r2SCAN predicts that Nb5Si3 [No. 140] has a V/N of 16.0 A^3/atom. As measured, it has a volume of 15.91 Å³/atom (diffraction).
r2SCAN predicts that Gd2HgO4 [No. 12] has a V/N of 15.5 A^3/atom.